At the PBE level, rhombohedral ordered InAl0.5Ga0.5O3 [#146] shows a hole effective mass mh* harmonically averaged over directions of 1.745 m₀.
At the PBEsol level, CaZnPF [P-6m2] (at 6 GPa) shows a unit-cell parameter a of 4.714 Å, a lattice parameter c of 4.310 Å, a D_calc of 3.112 g/cc, a mean nearest-neighbour distance of 2.155 Å and an average of the 2 shortest interatomic distances from the P site of 2.155 Å.
At the PET-OMat-S+D3(BJ) (machine-learned potential) level, trigonal gallium aluminum indium nitride Ga3AlIn2N6 [#157] (uniaxially strained by -1.5% along [1-100]) shows an atomic volume of 12.5 A^3/atom.
According to PBEsol, baddeleyite-type TiO2 has an atomic volume of 9.5 A^3/atom. When it is measured, the volume is 8.68 Å³/atom (diffraction).